Calculated properties

[DFT (PBE)] ZrTeO5 (space group Amm2, #38) (remark: doubtful: it includes the strain energy of another functional's geometry): formation enthalpy = -1.81 eV per atom
[r²SCAN0] HfOS (space group P2_13, #198): computed band gap = 5.04 eV
[MACE-MPA-0 (machine-learned potential)] D022 VNi3, under 4.5 GPa: mean atomic volume = 11.1 Å³ per atom; vs experiment: VNi3 (I4/mmm) at ambient pressure: volume 11.14 Å³/atom (diffraction)
[DFT (PBEsol)] BaAlSiH (space group P3m1), +2% biaxial strain in the (10-10) plane (remark: without LO-TO splitting): highest phonon wavenumber at q = 0 (without LO–TO splitting) = 1221 cm-1
[SevenNet-0 (machine-learned potential)] RuCoAl2 (space group P4/mmm) (remark: without LO-TO splitting): highest phonon wavenumber at q = 0 (without LO–TO splitting) = 359 cm-1
[DFT (PBEsol)] SnO2 (space group Pbca): computed E_g (direct) = 1.212 eV; vs experiment: SnO2 (P42/mnm): band gap 3.6 eV (n-type)
[DFT (PBE)] Zr4C3N (space group R-3m, #166), (10-10)-plane biaxial strain: +1.6%, cell clamped out of plane: computed band gap = 0.00 eV
[DFT (PBEsol)] Ga3AlIn2N6 (space group P31m, #157): electron band mass = 0.14 m_0
[DFT-LDA] Ge2SiN4 (space group P2_1/m, #11), under biaxial strain of +0.8% in the (001) plane: hole effective mass (harmonic mean over directions) = 1.299 m_0, strain energy per atom = 1.722 meV/atom, mean in-plane stress σ_∥ (positive = tensile) = 3.122 GPa
[MACE-MPA-0 (machine-learned potential)] Ru5Pt3 (space group P-6m2), +1.6% biaxial strain in the (0001) plane: strain energy per atom = 13.54 meV/atom, mean in-plane stress σ_∥ (positive = tensile) = 8.912 GPa
[PET-MAD-S 1.6 (machine-learned potential)] HfTaMoC3 (space group C2/c, #15), -1% uniaxial deformation along [010]: mean atomic volume = 11.1 Å³ per atom
[GFN1-xTB (tight binding)] ordered Ge0.25Si0.75 (space group R3m, #160), under 2 GPa (remark: without LO-TO splitting): highest phonon wavenumber at q = 0 (without LO–TO splitting) = 462 cm-1; vs experiment: Ge0.25Si0.75 (diamond-type random alloy, Fd-3m): highest zone-centre phonon 502 cm⁻¹ (film, 300 K, Raman scattering)
[rSCAN] K4AlTaCl12 (space group R-3m, #166) (remark: doubtful: it includes the strain energy of another functional's geometry): formation enthalpy = -1.93 eV per atom
[DFT (PBEsol)] NbTi3Si4 (space group Pmmm, #47): theoretical density = 4.997 g/cm3, mean nearest-neighbor separation = 2.585 Å, cell length a = 3.549 Å, b = 4.314 Å, cell length c = 7.571 Å, mean Nb-site bond distance (CN = 12) = 2.765 Å
[HSE06@PBE] Ga8PAs6Sb (space group Pmm2, #25), under biaxial strain of +2% in the (001) plane: computed band gap = 0.83 eV
[PET-OMat-S (machine-learned potential)] AlCoPtNi (space group Pmmm, #47): Voigt–Reuss–Hill shear modulus = 73.75 GPa, VRH Young's modulus = 194.6 GPa, ν (Hill average) = 0.319, isotropic aggregate V_P = 4.993 km s⁻¹, v_t (polycrystal) = 2.572 km s⁻¹, Debye temperature from elastic constants = 368.0 K